First-principles data

Within r2SCAN+rVV10, TlSbSe$_2$ (space group P2$_1$/m) is found to have a C46 of -2.0 GPa.
Within r2SCAN+rVV10, ZnCdMg$_2$Se$_4$ (space group I$\bar{4}$2m) is found to have an average Bader volume of Mg of 6.8 Å3, an average Bader volume of Cd of 21.9 Å3, an average Bader volume of Zn of 14.7 Å3 and an average Bader volume of Se of 38.7 Å3.
Within r2SCAN meta-GGA, 2H-CuAlO2 (space group P63/mmc) is found to have a density of states effective mass for electrons of 0.87 m_e, a CB effective density of states at room temperature of 2e+19 per cm³, a ΔE to next CB of 1.29 eV, an effective mass (holes) of 3.4 m_e, a density of states effective mass of holes of 26 m_e and an effective density of states for holes at room temperature of 3.2e+21 per cm³. Measurements on CuAlO2 (delafossite 3R, R-3m) find a hole mass of 0.6 m_e (single crystal, in the basal plane, 300 K, ARPES).
Within r2SCAN meta-GGA, Ag$_2$PdRhBa$_6$ (space group P2$_1$/c) is found to have a nearest-neighbour bond length d(Ba–Rh) of 3.04 Å, a nearest-neighbour bond length d(Ba–Pd) of 3.15 Å and a nearest-neighbour bond length d(Ba–Ag) of 3.42 Å.
Within r2SCAN meta-GGA, Al$_3$AuNi$_2$Zr$_3$ (space group P$\bar{6}$2m) is found to have an interband ε$_2$ at 3 eV of 14 and an interband ε$_2$ at 5 eV of 8.6.
PbAg$_2$CaCl$_8$ (space group P2/m) was studied in r2SCAN+rVV10, where its cell volume per atom equals 26.0 Å^3/atom.
Within r2SCAN meta-GGA, CoGa2 (space group Cmcm) is found to have a net magnetization of 0.00 Bohr magnetons per atom.
Within r2SCAN meta-GGA, RuV$_2$Si (space group Ama2) (remark: metallic, and in good metals electrons carry most of the heat) is found to have a ratio of bulk to shear moduli (K/G) of 1.81, a compressional wave velocity of 7.53 km/s, a transverse speed of sound of 4.25 km/s, an average sound velocity of 4.73 km/s, a Debye temperature of 603 K and a κ$_L$,min of 1.6 W/m·K.